Zr$_{2}$Nb$_{4}$Mo$_{2}$Si$_{3}$Ge [C2] by r2SCAN meta-GGA => mean atomic volume 16.7 Å³ per atom
silver bismuth ditelluride [I$\bar{4}$2d] by N12-SX => mean atomic volume 38.5 Å³ per atom; vs experimental value: AgBiTe2 (P-3m1): volume 29.89 Å³/atom (diffraction)
PtAuPb2 [R-3m] by GGA-PBEsol => mean atomic volume 23.6 Å³ per atom
Cs$_{4}$CrGeBr$_{12}$ [R$\bar{3}$m], +1.5% [0001] uniaxial strain by GGA-PBEsol => mean atomic volume 33.2 Å³ per atom
güggenite (MgCu$_{2}$O$_{3}$) by GGA-PBEsol => mean atomic volume 9.9 Å³ per atom; vs experimental value: volume 9.94 Å³/atom (diffraction)
Li [Im-3m] by HSE03 => mean atomic volume 20.6 Å³ per atom; vs experimental value: volume 21.61 Å³/atom (293 K, diffraction)
Sc2Ni8ZnAu [P-4m2] by GGA-PBEsol => mean atomic volume 12.5 Å³ per atom
Pu$_{2}$SOCl$_{2}$ [P$\bar{4}$m2] by r2SCAN meta-GGA => mean atomic volume 21.9 Å³ per atom